Calculated properties

| crystal | space group | case | functional | remark | result | lab value |
|---|---|---|---|---|---|---|
| CH7P7O4 | Pc | - | rVV10 | - | cell volume per atom 14.7 Å³/atom | - |
| trigonal ScLaH2ClI3 | P3m1 | - | rVV10 | - | orientationally averaged effective hole mass (harmonic average) 2.324 m_0 | - |
| PtN2 | Pa-3 | +1.5% uniaxial strain along [001], other dimensions held | HSE06 | - | calculated bandgap energy 2.48 eV | - |
| orthorhombic Bi | Pnma | - | PBEsol | - | calculated bandgap energy 0.00 eV | Bi (phase not stated): band gap = 0.8 eV (monolayer, planar honeycomb bonded to SiC(0001), topologically nontrivial gap) |
| Mg2CdS2Te | Cmc21 | on the lattice of Mg2ZnS2Te | HSE06 | - | mean NN distance 2.471 Å; average Cd-site bond length (4 nearest neighbors) 2.645 Å | - |
| tetragonal CoAl2Nb | I4/mmm | antiferromagnetic order between adjacent (110) planes | rMS-RPBEl | - | density of electronic states g(E) within roughly 0.4 eV on either side of the Fermi level 0.772 states/eV per atom; maximum site-projected spin moment 1.614 Bohr magnetons | - |
| ZnMoSe4 | P2/c | - | AM05 | - | density of electronic states g(E) within roughly 0.4 eV on either side of the Fermi level 0.509 states/eV per atom | - |
| tetragonal Nb2La2PbO9 | I4/mmm | - | LAK | - | CBM effective mass 0.49 m_0 | - |
| monoclinic CI3F3Si | C2/m | - | Hartree-Fock | - | calculated direct gap Eg,dir 10.32 eV | - |
| trigonal GaAl3Ba2O8 | P3 | - | PBEsol | - | cell volume per atom 15.0 Å³/atom | - |
| tetragonal HgCuAgSiS4 | I-4 | - | PET-OMAD-S+D3(BJ) (machine-learned potential) | without LO-TO splitting | highest Γ-point phonon frequency 515 cm⁻¹ | - |
| tetragonal Hg2GeSe4 | I-42m | - | evGW0@r2SCAN | - | calculated direct gap Eg,dir 1.517 eV; median optical transition energy 4.776 eV | Hg2GeSe4 (I-4): band gap = 1.17 eV (powder, UV-vis diffuse reflectance) |